Simulation summary

LiGaGeSeS3 in P1, no. 1 by DFT (PBEsol) -> static relative permittivity 9
ZnInAlS4 in I-4, +3% biaxial strain in the (100) plane, other dimensions held by DFT (PBEsol) -> static relative permittivity 9
Na2SrPbCl6 in R3, no. 146 by DFT (r2SCAN) -> static relative permittivity 8
pyrite PtN2, +1.6% biaxial strain in the (001) plane by DFT (r2SCAN) -> static relative permittivity 22
wurtzite MgTe, -2% uniaxial strain along [11-20] by DFT (LDA) -> static relative permittivity 8; vs experiment: unstrained MgTe (β, wurtzite, P63mc): static permittivity = 6.1
RbGeO6I in P312, no. 149 by DFT (PBEsol) -> static relative permittivity 7
Rb3NbSeTe3 in R3m, -2.4% biaxial strain in the (0001) plane by DFT (r2SCAN) -> static relative permittivity 8
Rb2TaSCl5 in I4mm, no. 107 by DFT (PBEsol) -> static relative permittivity 8
B6Sb5P in P31m by r2SCAN+D3(BJ)-ATM (remark: doubtful) -> static relative permittivity 11
Cs2RbTlPd2S4 in Cm, no. 8, +2.25% shear strain between [001] and [010] by DFT (r2SCAN) -> static relative permittivity 13
Mg2ZnSTe2 in Imm2, no. 44 by DFT (r2SCAN) -> static relative permittivity 8
AlInN2 in P-4m2, +1% uniaxial strain along [100] by DFT (PBEsol) (remark: doubtful) -> static relative permittivity 11
BaZrO3 in I4/mcm, no. 140, +1.5% biaxial strain in the (001) plane by DFT (r2SCAN) (remark: doubtful) -> static relative permittivity 81; vs experiment: unstrained BaZrO3 (cubic perovskite, Pm-3m): static permittivity = 36 (ceramic, 300 K, dielectric spectroscopy)
SnGe2SiO8 in P-4 by DFT (PBEsol) -> static relative permittivity 6
Ba2Ag5LaSe5S in Cm, no. 8, +1% biaxial strain in the (010) plane, other dimensions held by DFT (PBEsol) (remark: doubtful) -> static relative permittivity 16
BeGa2Te3Se in P1, no. 1 by DFT (PBEsol) (remark: doubtful) -> static relative permittivity 13
CsRb2LiF4 in Imm2, no. 44 by DFT (r2SCAN) -> static relative permittivity 7
polar orthorhombic HfO2 in Pca21, no. 29, +2.4% shear strain between [100] and [010] by DFT (PBEsol) -> static relative permittivity 22; vs experiment: HfO2 (orthorhombic ferroelectric, Pca21): static permittivity = 30 (approximate value, polycrystalline film)
Cu2ScAlSe4 in I-42m, no. 121, +1.5% biaxial strain in the (001) plane by DFT (r2SCAN) -> static relative permittivity 10
Al5Sb3Se3 in Pmm2, no. 25 by DFT (PBEsol) (remark: doubtful) -> static relative permittivity 11
Cd2BeZnS2Se2 in Pm, no. 6 by DFT (r2SCAN) -> static relative permittivity 9
Cs2BaSn2Te4 in C2/m by DFT (PBEsol) (remark: doubtful) -> static relative permittivity 15
BNbO4 in F-43m, no. 216, +2% biaxial strain in the (001) plane by r2SCAN+D3(BJ) -> static relative permittivity 6
YN in P63/mmc, no. 194 by DFT (PBEsol) (remark: doubtful) -> static relative permittivity 69